First-principles data

Experimentally, WS2 (R3m) has an electron affinity of 3.62 eV (film, 1 layer, inverse photoemission with UPS). At the LDA level, a nanosheet of 2H-WS2 (4 layers) shows an E_vac − E_CBM of 4.29 eV.
According to HISS, the KAuI4(001) surface [P2_1/c] (20.3 Å film) has an E_vac − E_CBM of 4.89 eV.
At the r²SCAN level, the Rb3RhH6(110) surface [Fm-3m] (12.2 Å film) shows an E_vac − E_CBM of 1.11 eV.
According to HSEsol, the Be2CdSe3(010) surface [Fdd2] (5.8 Å film) has an E_vac − E_CBM of 3.15 eV.